At the DFT (PBE) level, TmVO4 (space group I41/amd) (-1% uniaxial strain along [110]) shows a magnetization M of 0.3 μ_B/atom.
At the DFT (PBEsol) level, intermetallic MnCoPdNi (space group Pmm2) (+2% (010) biaxial strain, out-of-plane dimension fixed) (remark: doubtful) shows an energy difference ΔE with respect to the unstrained lattice of 11.38 meV/atom.
According to DFT (PBE), BaSrTa2O6 (space group P4/mmm) (-1.6% uniaxial strain along [100]) (remark: doubtful: the k-mesh, or the interpolation on it, may be too coarse) has an electronic density of states at the Fermi level N(E_F) of 0.255 states/eV per atom.
According to rev-vdW-DF2, Tl5Te3 (thallium telluride) (space group I4/mcm) ((100)-plane biaxial strain: +2%) has a calculated band-gap energy of 0.0 eV. Measurements on unstrained Tl5Te3 (body-centered tetragonal, I4/mcm) find a band gap of 0 eV (a metal, no gap).
At the optB88-vdW level, MoNbTi2O8 (space group C2/m) shows a mean atomic volume of 11 Å³ per atom.
According to DFT (PBEsol), TaP (tantalum phosphide) (space group P-6m2) (under 2.5 GPa) has a mean atomic volume of 15 Å³ per atom.
According to rev-vdW-DF2, Sc2B3N5 (space group Fmm2) has an enthalpy of formation of -1.1 eV/atom.
At the HSEsol level, SrRuO3 (strontium ruthenium oxide) (space group Imma) shows a maximum spin magnetic moment on a single atom of 1.136 μ_B. In experiments on SrRuO3 (Pnma), the ordered moment is 1.4 μB (for Ru, neutron powder diffraction).
According to DFT-LDA, fluorite-type CoSi2 (space group Fm-3m) (-1% biaxial strain in the (111) plane) has a mean atomic volume of 12 Å³ per atom. As measured, unstrained CoSi2 (Fm-3m) has a volume of 12.87 Å³/atom (diffraction).
At the DFT (PBE) level, Ba2SnTiO6 (barium tin titanium oxide) (space group Fm-3m) shows a unit cell dimension a of 8.192 Å, a calculated density of 6.490 g/cc and a nearest-neighbor distance averaged over all atoms of 2.186 Å.
According to DFT (PBEsol), Ge4SeSnTe4 (space group R3m) ([0001] axis strained uniaxially by +0.75%) has a unit cell dimension a of 4.163 Å, a cell parameter along the c axis of 52.77 Å, a calculated density of 6.281 g/cc, a nearest-neighbor distance averaged over all atoms of 2.834 Å, a minimum first-shell distance around Te of 2.832 Å and a first-shell Te bond distance (max.) of 3.130 Å.
According to rev-vdW-DF2, intermetallic FePd (space group Pm-3m) (remark: not the ground state) has a mean density of states in a window of roughly ±0.2 eV centred on E_F of 1.464 states/eV per atom, an average electron speed at the Fermi level of 2.739 10⁵ m/s, an electron spin polarization in an energy window around E_F of -86.04 %, a C11 of 123.6 GPa, a C12 of 191.8 GPa and a C44 of 73.56 GPa.